| Crystal | Space group | System | measured | Theory | Remark | Result |
|---|---|---|---|---|---|---|
| C$_{2}$H$_{4}$N$_{2}$S$_{2}$ | P2$_{1}$/c | - | - | rVV10 | - | volume per atom 12.2 A^3/atom |
| Mn$_{5}$Ni$_{7}$ | Cmmm | - | - | PBEsol | doubtful | volume per atom 10.8 A^3/atom |
| ScIn$_{3}$AlN$_{5}$ | Imm2 | - | - | SevenNet-l3i5 (machine-learned potential) | - | incompressibility 135 GPa |
| MnPtCo$_{3}$Ni$_{3}$ | Amm2 | +1% biaxial strain in the (010) plane | - | PBEsol | - | lattice parameter a 3.623 Å; b-axis lattice constant 6.931 Å; length of lattice vector c 7.275 Å; crystal density 10.96 g cm⁻³; average distance from each atom to its closest neighbor 2.479 Å; smallest first-neighbour distance of manganese 2.477 Å |
| C$_{10}$H$_{10}$FeN$_{4}$O$_{10}$ | P$\bar{1}$ | at 1.5 GPa | - | LDA+U | - | maximum spin magnetic moment on a single atom 3.669 μB |
| In$_{3}$AlNSb$_{3}$ | P3m1 | - | - | MACE-MPA-0 (machine-learned potential) | without LO-TO splitting | highest phonon wavenumber at q = 0 (without LO–TO splitting) 489 cm⁻¹ |
| ThSi2-type YSi$_{2}$ | - | - | YSi2 (P6/mmm): volume 17.53 Å³/atom (diffraction) | PBEsol | - | volume per atom 18.7 A^3/atom |
| Sc$_{5}$Ag$_{4}$Si | P4/mmm | - | - | OFR2 | - | volume per atom 19.2 A^3/atom |
| γ-GeTe | Pnma | - | GeTe (distorted rock-salt, R3m): refractive index 6 (electronic part, low-frequency (long-wavelength) limit) | r2SCAN+rVV10 | doubtful: the k-mesh, or the interpolation on it, may be too coarse | reflectance R at λ = 589 nm 68.42 %; n at 589 nm 4.147; k at 589 nm 5.103 |
| Bi3SbS3 | P21/m | +2% biaxial strain in the (100) plane | - | HSE06 | - | theoretical direct band gap 0.967 eV |
| C38-type MnAlGe | - | - | - | PET-OMat-S (machine-learned potential) | - | E$_{form}$ -0.23 eV/atom |
| Hf$_{6}$RuGa$_{2}$ | P$\bar{6}$2m | at 8 GPa | - | rMS-RPBEl | - | DOS within ~0.2 eV of E$_{F}$ 0.910 states/eV per atom |
| COSe | R3m | - | - | HSE06+D3 | - | theoretical electronic band gap 5.30 eV |
| Ca$_{8}$Co | Fm$\bar{3}$m | +1.5% uniaxial strain along [110], other dimensions held | - | HSE06 | doubtful | DOS within ~0.2 eV of E$_{F}$ 0.589 states/eV per atom |
| V2MoGe2 | P4/mbm | -1% biaxial strain in the (110) plane | - | rVV10 | - | DOS within ~0.2 eV of E$_{F}$ 0.924 states/eV per atom |
| FeCo$_{5}$Li$_{2}$ | I4/mmm | -2.4% uniaxial strain along [100] | - | r2SCAN | - | DOS within ~0.2 eV of E$_{F}$ 0.819 states/eV per atom; spin polarisation near the Fermi level -71.63 %; maximum spin magnetic moment on a single atom 2.736 μB |